Computed values

| crystal | space group | system | measured | method | atomic volume [A^3/atom] |
|---|---|---|---|---|---|
| S<sub>4</sub>TeZn<sub>5</sub> | I-4m2 | - | - | PET-OMAD-S (machine-learned potential) | 20.8 |
| GeS2 | I-42d | - | volume = 22.88 Å³/atom (diffraction) | r2SCAN | 24.2 |
| pyrochlore Lu2Ti2O7 | Fd-3m | -0.5% biaxial strain in the (001) plane | - | PET-OMat-S (machine-learned potential) | 11.4 |
| BGa<sub>3</sub>In<sub>2</sub>P<sub>6</sub> | Pmm2 | - | - | GFN1-xTB (tight binding) | 21.6 |
| Al<sub>2</sub>CuPt<sub>3</sub> | P3m1 | (0001) in-plane biaxial strain of +3.6% | - | HSE06 | 15.3 |
| Cd<sub>2</sub>CsMg<sub>2</sub>P<sub>3</sub> | R-3m | - | - | SCAN+rVV10 | 25.0 |
| Hf5Cd | P4/mmm | -1% uniaxial strain along [100] | - | AM05 | 21.1 |
| In4AlGaP2As4 | Cm | - | - | HSE06 | 25.7 |
| AlCuHfNi | F-43m | - | - | r2SCAN | 14.2 |
| K2PCl5 | I4mm | - | - | PBEsol | 27.5 |
| ZnAsS3 | C2/m | +1.5% biaxial strain in the (001) plane | - | rVV10 | 22.1 |
| AlGaS<sub>6</sub>Sb<sub>2</sub> | R3m | - | - | r2SCAN+D3(BJ) | 21.3 |
| RhTa<sub>3</sub> | Pm-3n | - | - | OFR2 | 16.8 |
| CaCo<sub>2</sub>Si<sub>2</sub> | I4/mmm | - | - | HSE06 | 14.6 |
| NiGaO3 | P63/mmc | +1% biaxial strain in the (11-20) plane | - | SevenNet-0 (machine-learned potential) | 10.5 |
| MoO<sub>3</sub> (molybdenum trioxide) | P6<sub>3</sub> | (10-10) in-plane biaxial strain of -2.4% | unstrained MoO3 (Pnma): volume = 12.69 Å³/atom (diffraction) | PBEsol | 11.7 |
| I<sub>5</sub>Rb<sub>2</sub>STa | I4mm | - | - | PET-OMAD-S (machine-learned potential) | 38.2 |
| CdSSeZn | R3m | -3% uniaxial deformation along [0001] | - | PBEsol | 23.2 |
| C<sub>2</sub>GeSi | P-6m2 | at 4.5 GPa | - | r2SCAN+D3(BJ) | 13.4 |
| CNTa<sub>2</sub>V<sub>2</sub> | P3m1 | - | - | r2SCAN+SOC | 12.2 |
| MgLaCu2 | P63/mmc | - | - | SG4 | 20.0 |
| AlGaZnO4 | R3m | - | - | LDA | 10.0 |
| Bi<sub>2</sub>O<sub>7</sub>Te<sub>2</sub> | C2/m | -1% uniaxial deformation along [100] | - | r2SCAN | 16.9 |
| As<sub>4</sub>Ba<sub>3</sub>Mg<sub>2</sub>Sr | Cm | - | - | LDA | 30.0 |